With r²SCAN+rVV10, we obtain for Zr2TeSe3 in Cc a volume per atom of 28.0 A^3/atom.
With r²SCAN+U, we obtain for pauflerite (VO(SO4)) a volume per atom of 11.8 A^3/atom. When it is measured, the volume is 11.70 Å³/atom (292 K, diffraction).
Calculations on a chemically disordered alloy of Sb1.917Rh0.083Se3 in Pnma with r²SCAN+rVV10 yield a volume per atom of 27.5 A^3/atom.
With r²SCAN+rVV10, we obtain for a random alloy of Cu0.75Ag0.25InTe2 in I-42d a volume per atom of 30.7 A^3/atom.
With r2SCAN, we obtain for a random alloy of Ni21Sn2P4.333B1.667 in Fm-3m a volume per atom of 11.1 A^3/atom.
With r2SCAN, we obtain for InGa3O6 in P-1 a volume per atom of 11.4 A^3/atom.
Calculations on TiSnO4 in Cmmm with r2SCAN yield a volume per atom of 11.2 A^3/atom.
Calculations on RbCd3Br7 in C2/m with r²SCAN+rVV10 yield a volume per atom of 30.0 A^3/atom.